At the vdW-DF3-opt2 level, K3B6O10Cl (R3m) shows a ΔE_f of -2.52 eV atom⁻¹.
According to r2SCAN+D4, type-IX clathrate Ba6Ge25 has a ΔE_f of -0.32 eV atom⁻¹.
According to r2SCAN+U, perovskite YTiO3 (Pnma) has a ΔE_f of -3.60 eV atom⁻¹.
According to LAK, monoclinic Rb4GeP4S12 (C2/c) has a ΔE_f of -0.82 eV atom⁻¹.
At the optB88-vdW level, Tl3AsS4 fangite shows a ΔE_f of -0.34 eV atom⁻¹.
At the r2SCAN+D3 level, AlB2-type ZrB2 shows a ΔE_f of -1.10 eV atom⁻¹. As measured, ZrB2 (P6/mmm) has a formation enthalpy of -324 kJ/mol, or -1.119 eV/atom (298 K).
According to DFT-LDA, orthorhombic BeSiN2 has a ΔE_f of -1.55 eV atom⁻¹.
At the r2SCAN+rVV10, corrected for spin-orbit coupling level, B2 CoHf shows a ΔE_f of -0.43 eV atom⁻¹. In the lab, it shows a formation enthalpy of -85.6 kJ/mol (298 K, direct synthesis calorimetry).